Simulation summary

## zinc-blende ZnS [F-43m, no. 216], uniaxial strain ε = -1.5% along [111]
PBEsol on HSE06 bands+SOC results
orientation-averaged electron mobility at 300 K: 464.8 cm²/(V s)
μ_e along the stress axis at 300 K: 443.9 cm²/(V s)
average μ_e perpendicular to the stress direction at T = 300 K: 475.3 cm²/(V s)
direction-averaged hole drift mobility at 300 K: 69.97 cm²/(V s)
μ_h along the stress axis at 300 K: 139.6 cm²/(V s)
average μ_h normal to the stress axis at 300 K: 35.17 cm²/(V s)
experiment: unstrained ZnS (cubic, F-43m): hole mobility 0.001 m²/(V s) (298 K); unstrained ZnS (sphalerite, F-43m): electron mobility 180 cm²/(V s) (298 K)

## AsMo2P [P-6m2, no. 187]
DFT-LDA results
cell volume per atom: 14.7 Å³ per atom

## TaNb2C3 [P-3m1]
AM05 results
average DOS within approximately ±0.2 eV of the Fermi level: 0.335 states/eV per atom

## Al2AsP [P3m1, no. 156], -2.4% (11-20) biaxial strain
GGA-PBEsol results
remark: without LO-TO splitting
highest Γ-point phonon frequency: 432 cm-1

## Na3VSe4 [I-43m]
PBE0 results
calculated lowest direct bandgap: 2.187 eV

## cubic boron phosphide
MS2 results
m_h* (harmonic average over directions): 0.309 m_e

## AuGeLu [P63mc, no. 186], external pressure of 4 GPa
GGA-PBEsol results
unit cell dimension a: 4.344 angstrom
unit-cell edge length c: 6.897 angstrom
density ρ: 13.10 g/cc
mean NN distance: 2.681 angstrom
shortest bond length from Lu to its first coordination sphere: 2.877 angstrom
longest center-to-vertex distance in the Lu coordination polyhedron: 3.449 angstrom
experiment: AuGeLu (P63mc) at ambient pressure: a = 4.378, c = 7.114 Å (diffraction)

## AsB2Sb [P-4m2, no. 115], +2.4% (001) biaxial strain
LAK results
cell volume per atom: 17.0 Å³ per atom

## CsCl-type rhodium aluminide
r²SCAN results
average DOS within approximately ±0.2 eV of the Fermi level: 0.237 states/eV per atom
average v_F: 5.634 10⁵ m/s
ħω_p (directional average): 4.988 eV
orientation-averaged ρλ product: 17.31 10⁻¹⁶ Ω m²

## beta-LiPb [Pm-3m, no. 221]
DFT-LDA results
cell volume per atom: 20.8 Å³ per atom
experiment: volume 21.84 Å³/atom (diffraction)

## B2 AuZn [Pm-3m], at 5 GPa
r²SCAN results
cell volume per atom: 15.1 Å³ per atom
experiment: AuZn (Pm-3m) at ambient pressure: volume 15.48 Å³/atom (diffraction)

## Nowotny–Juza lithium zinc phosphide
GGA-PBEsol results
unit cell dimension a: 5.686 angstrom
density ρ: 3.731 g/cc
mean NN distance: 2.462 angstrom
experiment: a = 5.78 Å (antifluorite type)

## half-Heusler GeNiZr [F-43m, no. 216]
GGA-PBEsol results
cell volume per atom: 16.4 Å³ per atom

## LiI [Fm-3m], at 2 GPa
r²SCAN results
unit cell dimension a: 5.847 angstrom
density ρ: 4.448 g/cc
mean NN distance: 2.923 angstrom
shortest bond length from Li to its first coordination sphere: 2.923 angstrom
longest center-to-vertex distance in the Li coordination polyhedron: 2.923 angstrom
volumetric change: -7.241 %
experiment: LiI (Fm-3m) at ambient pressure: a = 6.012 Å (300 K), density 4.06 g/cm³ (activated scintillator)

## AlCu2Ni [F-43m, no. 216]
GGA-PBEsol results
unit cell dimension a: 5.695 angstrom
density ρ: 7.650 g/cc
mean NN distance: 2.466 angstrom

## aluminum nitride, uniaxial strain ε = -1.2% along [1-100]
MEAM (force field) results
cell volume per atom: 10.4 Å³ per atom
experiment: unstrained AlN (P63mc): volume 10.43 Å³/atom (diffraction)

## C2MoZr [P-6m2, no. 187]
r²SCAN results
300 K lattice-scattering resistivity in the basal plane: 39.91 uOhm cm
300 K lattice-scattering resistivity along c: 22.04 uOhm cm
electron-phonon coupling strength λ: 0.317
electron mean free path λ (300 K): 11.68 nm

## Ca3GeAs [Pm-3m]
GGA-PBEsol results
cell volume per atom: 31.9 Å³ per atom

## GeMg2O6Si [R3, no. 146]
rSCAN results
remark: doubtful: it includes the strain energy of another functional's geometry
enthalpy of mixing ΔH_mix from the R-3 end members MgGeO3 and MgSiO3: 6.833 meV atom⁻¹

## calcium cyanamide [R-3m, no. 166]
r²SCAN results
K_0: 77 GPa

## cubic lithium sulphide, strained +3% in shear between [110] and [001]
PET-OMAD-S (machine-learned potential) results
lowest zone-center optical phonon frequency (negative if imaginary): 316.6 cm-1

## hcp Sr [P63/mmc]
r²SCAN results
resistivity ρ at 300 K: 11.6 uOhm cm
experiment: Sr (Fm-3m): resistivity 13.2 μΩ cm (293 K)

## AsBInN [R3m, no. 160]
GGA-PBEsol results
C33: 293.5 GPa
C44: 44.58 GPa
Poisson's ratio (Voigt–Reuss–Hill average): 0.269
aggregate compressional wave velocity V_P: 5.896 km/s
aggregate shear-wave velocity V_S: 3.312 km/s
Debye temperature Θ_D from the average sound velocity: 446.8 K

## cadmium telluride
GGA-PBEsol results
Poisson's ratio (Voigt–Reuss–Hill average): 0.349
aggregate compressional wave velocity V_P: 3.209 km/s
aggregate shear-wave velocity V_S: 1.544 km/s
Debye temperature Θ_D from the average sound velocity: 159.2 K
experiment: Poisson's ratio 0.4, longitudinal speed of sound 3.35 km/s (zincblende), transverse speed of sound 1.7 km/s (zincblende, 300 K), Debye temperature 158 K (from elastic constants, from measured elastic constants)

## niobium phosphide [P-6m2, no. 187]
PET-OMAD-S (machine-learned potential) results
K_0: 176 GPa
experiment: NbP (I41md): bulk modulus 207 GPa (synchrotron XRD in a diamond anvil cell)

## MgO2Zn [P3m1, no. 156], under uniaxial strain of +4.5% in the [0001] direction, other dimensions fixed
PET-OMAD-S (machine-learned potential) results
energy difference ΔE with respect to the unstrained lattice: 13.18 meV atom⁻¹
uniaxial stress (tension positive): 7.863 GPa

## rhombohedral trinickel disulfide
GGA-PBEsol results
remark: without LO-TO splitting
highest Γ-point phonon frequency: 368 cm-1
experiment: highest zone-centre phonon 351 cm⁻¹ (Raman)

## AlAsBN [R3m, no. 160]
PET-OMat-S (machine-learned potential) results
cell volume per atom: 12.7 Å³ per atom

## AlC2Mo [P-6m2, no. 187]
r²SCAN results
resistivity ρ at 300 K: 10.9 uOhm cm

## cubic rhenium trioxide [Pm-3m, no. 221]
revPBE results
cell volume per atom: 13.6 Å³ per atom
experiment: volume 13.02 Å³/atom (diffraction)

## boron subphosphide [R-3m, no. 166], -1.2% (0001) biaxial strain
r²SCAN results
remark: doubtful
m_h* (harmonic average over directions): 0.617 m_e

## LiS2Y [R-3m, no. 166], lattice parameters set to LiYSe2 values
GGA-PBEsol results
m_h* (harmonic average over directions): 0.899 m_e